Simulation summary

- Mn3HgTe4 in P1, no. 1: HSE12s V/N 34 Å³/atom
- Ge6Se5Te in C2/m, no. 12: HISS+SOC calculated energy band gap 0.4 eV
- In4RhCu in I422, no. 97: PBEsol lowest q = 0 optical phonon frequency ν_opt (minus sign if imaginary) 81.75 cm^-1
- ordered K0.5Na0.5NbO3 in R3m, no. 160: PBEsol direction-averaged optical dielectric constant 5.445, isotropically averaged refractive index n(λ → ∞) 2.333, signed birefringence (n_ε − n_ω) -0.089 [expt.: K0.5Na0.5NbO3 (alloy, Amm2): electronic permittivity = 4.8 (99% dense, 295 K, oscillator fit to infrared reflectivity and THz spectra); K0.5Na0.5NbO3 (alloy, Amm2): refractive index = 2.247 (film, at 670 nm, in the basal plane, 298 K, waveguide refractometry)]